Simulation summary

PET-OMat-S (machine-learned potential) gives GaAl4Sb5 (R3m) a lowest optical phonon at the zone centre (negative if imaginary) of 34.81 cm⁻¹. DFT-HSE06 gives wurtzite CuCl (P6<sub>3</sub>mc) (+1% uniaxial strain parallel to [1-100]) a computed smallest direct gap of 2.367 eV. As measured, unstrained CuCl (F-43m) has a band gap of 3.5 eV (direct, approximate). vdW-DF-cx predicts that ordered Ge<sub>0.1</sub>Si<sub>0.9</sub> (I-4m2) has a computed band gap of 0.50 eV. DFT (LDA) predicts that ordered Zr<sub>0.25</sub>Ti<sub>0.75</sub>O<sub>2</sub> (C222) (+1.5% uniaxial strain parallel to [001]) (remark: doubtful) has a hole mass (harmonic mean over directions) of 2.329 m_e. SevenNet-0+D3(BJ) (machine-learned potential) predicts that ordered Mg<sub>0.5</sub>Zn<sub>0.5</sub>SnO<sub>3</sub> (R3) has a bulk modulus of 152 GPa. DFT-r2SCAN gives CdHgSeTe (R3m) a volume of 32.2 Å³ per atom. DFT-PBEsol gives Cd<sub>6</sub>Se<sub>5</sub>Te (R3) a volume of 29.2 Å³ per atom. DFT-PBE predicts that ordered Ga<sub>0.8</sub>Al<sub>0.2</sub>N (I-4m2) has an energy of formation of -0.62 eV per atom. DFT-PBEsol gives BaCdSn<sub>2</sub> (Amm2) (remark: doubtful) a mean Fermi velocity of 6.019 10⁵ m/s. DFT-PBE gives PbMgSe2 (P3m1) a density of 4.898 g/cm³, a mean distance to the nearest neighbour of 2.695 Å, a lattice constant a of 4.332 Å, a lattice constant c of 8.125 Å and a mean distance from the Mg site to its 4 nearest neighbours of 2.624 Å. MACE-MPA-0 (machine-learned potential) predicts that MgSnO<sub>2</sub> (P3m1) has a volume of 17.9 Å³ per atom. PET-OMAD-S (machine-learned potential) predicts that TiN (under 9 GPa pressure) has a shear modulus (Hill average) of 170.6 GPa, a Young's modulus (Hill average) of 428.7 GPa, an elastic constant C11 of 653.7 GPa, an elastic constant C12 of 113.9 GPa, an elastic constant C44 of 124.3 GPa and a Poisson's ratio (Hill average) of 0.257. Experiment gives TiN (Fm-3m) at ambient pressure a shear modulus of 173 GPa (Brillouin scattering), a Young's modulus of 440 GPa and a Poisson's ratio of 0.19 (polycrystal, 298 K). Experiment gives TiN (cubic, Fm-3m) at ambient pressure a C11 of 625 GPa, a C12 of 165 GPa and a C44 of 163 GPa. DFT-PBEsol predicts that CrSb (F-43m) (at 10 GPa) has a net moment of 1.50 μB per atom. DFT (LDA) predicts that Ti<sub>3</sub>Cr<sub>3</sub>S (Cm) (under biaxial strain of +0.8% in the (010) plane) has a density of states within about 0.2 eV of the Fermi level of 0.775 states/eV per atom, an energy relative to the unstrained cell of 1.421 meV/atom and a mean in-plane stress, positive in tension of 2.226 GPa. DFT-PBE gives Tl<sub>3</sub>IrF<sub>6</sub> (Fm-3m) a hole mass (harmonic mean over directions) of 7.203 m_e. PET-MAD-S 1.6 (machine-learned potential) gives Sn<sub>3</sub>Sb<sub>4</sub> (P6<sub>3</sub>/m) an elastic constant C44 of 7.68 GPa. DFT-PBE predicts that Li<sub>8</sub>TiO<sub>6</sub> (R-3) has a lowest optical phonon at the zone centre (negative if imaginary) of 195.2 cm⁻¹, a mean electronic relative permittivity of 3.757, a long-wavelength refractive index (mean over directions) of 1.938 and a birefringence (extraordinary less ordinary index) of 0.030. mBJ predicts that Pb<sub>2</sub>BiNbO<sub>6</sub> (I4/m) has a computed band gap of 2.37 eV. DFT-PBEsol predicts that NaMnSb (P4/nmm) (-1% uniaxial strain parallel to [110]) has a lattice constant a of 4.297 Å, a lattice constant c of 7.432 Å, a density of 4.833 g/cm³, a mean distance to the nearest neighbour of 2.847 Å, a shortest distance from Sb to its first shell of neighbours of 2.683 Å and a longest distance from Sb to its first shell of neighbours of 2.683 Å. In experiments on unstrained NaMnSb (Cu2Sb type, P4/nmm), a = 4.478, c = 7.557 Å and the density is 4.39 g/cm³ (measured density). PBEsol+D3(BJ) gives a 2D sheet of GaS (ε<sub>biax</sub> = +4.8% in plane) a lowest optical phonon at the zone centre (negative if imaginary) of 70.01 cm⁻¹. BLYP predicts that LaTiFe<sub>4</sub>Si<sub>4</sub> (C2/m) (+1.5% uniaxial strain parallel to [010]) has a density of states within about 0.2 eV of the Fermi level of 0.864 states/eV per atom. DFT-PBE gives Ge<sub>3</sub>HfNb<sub>2</sub>O<sub>9</sub> (P4mm) a density of states within about 0.4 eV of the Fermi level of 0.244 states/eV per atom. MACE-MPA-0 (machine-learned potential) predicts that ordered Zr<sub>0.25</sub>Ti<sub>0.75</sub>N (Pm-3m) (+1% uniaxial strain parallel to [001]) has a volume of 10.5 Å³ per atom. DFT-PBE gives Sr<sub>2</sub>TiRuO<sub>6</sub> (I4/m) (under biaxial strain of -1.2% in the (100) plane) (remark: doubtful) a density of states within about 0.2 eV of the Fermi level of 0.249 states/eV per atom. optB88-vdW predicts that Ta<sub>2</sub>TiMoS<sub>8</sub> (Pmm2) (under biaxial strain of +1% in the (010) plane) has a volume of 19.5 Å³ per atom. DFT (LDA) gives Cd3ZnSe4 (P-43m) a bulk modulus of 64 GPa. SevenNet-0 (machine-learned potential) gives Mg2ZnO3 (I4/mmm) (+1.6% uniaxial strain along [100]) a lowest optical phonon at the zone centre (negative if imaginary) of 147.9 cm⁻¹. Vashishta (force field) predicts that SiO<sub>2</sub> (I4/mmm) (-1% uniaxial strain parallel to [100]) has a volume of 17.3 Å³ per atom. In the lab, unstrained SiO2 (P3221) shows a volume of 12.54 Å³/atom (diffraction). PBE+D3(BJ) gives MoReS3Te (P3m1) a volume of 19.0 Å³ per atom. BLYP predicts that ordered W<sub>0.5</sub>Mo<sub>0.5</sub>Se<sub>0.75</sub>Te<sub>1.25</sub> (P3m1) has a computed band gap of 0.51 eV. DFT-PBE gives ordered CdSe<sub>0.5</sub>S<sub>0.5</sub> (Pmn2<sub>1</sub>) (under biaxial strain of +1% in the (001) plane) a volume of 28.0 Å³ per atom. DFT-PBEsol gives Y<sub>3</sub>AlN<sub>4</sub> (P-43m) (remark: without LO-TO splitting) a top optical phonon of 588 cm⁻¹.